* RhSnPb in Pba2, 2:2 superlattice: GGA-PBEsol cell volume per atom 21.4 A^3/atom
* Rb₂Al₂BiAsH₂ in Pm, 1:1 superlattice: GGA-PBEsol cell volume per atom 25.6 A^3/atom
* ordered Zr₀.₅Ti₀.₅O₂ in P2₁/m, 4:4 superlattice: r²SCAN cell volume per atom 12.9 A^3/atom
* Ir₄GaSn₂Pb in P6̄m2, 2:2 superlattice: PET-OMat-S (machine-learned potential) cell volume per atom 19.6 A^3/atom
* Y₂CrFeIn in Pmma, 2:2 superlattice: HSE cell volume per atom 21.0 A^3/atom
* In₂Ga₂N₃As in P3m1: MACE-MPA-0 (machine-learned potential) cell volume per atom 16.6 A^3/atom
* Hf₂Ru in P4/mmm: PET-OMAD-S (machine-learned potential) cell volume per atom 18.1 A^3/atom
* Cr₂Rh in Fd3̄m: PET-OMat-S (machine-learned potential) cell volume per atom 12.4 A^3/atom
* Zr6FeSe2 in P-62m: HSE12 cell volume per atom 19.1 A^3/atom
* Cs₂MnCdBr₆ in P6̄m2, 2:2 superlattice: SOGGA (remark: not the ground state) cell volume per atom 32.3 A^3/atom
* SrAuSi in P6̄m2: r²SCAN cell volume per atom 24.6 A^3/atom
* Ga₂Al₂N₃P in R3m: SevenNet-l3i5 (machine-learned potential) cell volume per atom 12.7 A^3/atom
* Ni3Au in C2/m: MACE-MPA-0 (machine-learned potential) cell volume per atom 12.8 A^3/atom
* CdSe in Fm-3m: r²SCAN cell volume per atom 23.0 A^3/atom; vs measured: CdSe (P63mc): volume = 28.05 Å³/atom (diffraction)
* NaAgCdSeS in P3m1, 2 + 2 superlattice: HSE cell volume per atom 23.3 A^3/atom
* ordered LaZn₀.₅Cd₀.₅Si in Pc, 2:2 superlattice: GGA-PBEsol cell volume per atom 23.0 A^3/atom
* ZrCuSiAs-type LaZnAsO: r²SCAN cell volume per atom 19.0 A^3/atom
* TaNiPt in C2/m, 2:2 superlattice: GGA-PBEsol cell volume per atom 14.5 A^3/atom
* PtIn2 in Fm-3m: r²SCAN cell volume per atom 21.9 A^3/atom; vs measured: volume = 21.37 Å³/atom (diffraction)
* TaTi in P6̄m2, 1:1 superlattice: GGA-PBEsol cell volume per atom 17.4 A^3/atom
* Sc₃Ru₂Fe in Cmmm: PET-OMat-S (machine-learned potential) cell volume per atom 16.5 A^3/atom
* V2Co3Rh3 in R-3m, 1 + 1 superlattice: r²SCAN cell volume per atom 12.2 A^3/atom
* Ti₂GaZn₃ in R3̄m: HSE cell volume per atom 15.2 A^3/atom
* ordered FrZn₀.₅Cd₀.₅As in P6̄m2, 2:2 superlattice: PET-MAD-S 1.6 (machine-learned potential) cell volume per atom 34.4 A^3/atom
* Zr2Nb2AlGa in P4mm, 1 + 1 superlattice: PET-MAD-S 1.6 (machine-learned potential) cell volume per atom 19.5 A^3/atom
* ZnSiAsP in P4̄, 2:2 superlattice: r²SCAN cell volume per atom 20.1 A^3/atom
* delta-tungsten mononitride in P6̄m2: LDA cell volume per atom 9.8 A^3/atom; vs measured: volume = 10.23 Å³/atom (diffraction)
* NdHg in Pm3̄m: GGA-PBEsol cell volume per atom 26.9 A^3/atom; vs measured: volume = 26.98 Å³/atom (diffraction)
* NbTaCo₃Ir in R3m: GGA-PBEsol cell volume per atom 13.1 A^3/atom
* BaSiGe in P2/m, 1:1 superlattice: SevenNet-l3i5 (machine-learned potential) cell volume per atom 27.5 A^3/atom
* AgAuIn₄ in P4/mbm, 2:2 superlattice: PET-MAD-S 1.6 (machine-learned potential) cell volume per atom 22.5 A^3/atom
* Sc4ZrTiO2 in P-6m2, 1 + 1 superlattice: SevenNet-l3i5 (machine-learned potential) (remark: doubtful: it relaxed to a cell whose proportions differ from the given one's by over 8%) cell volume per atom 16.4 A^3/atom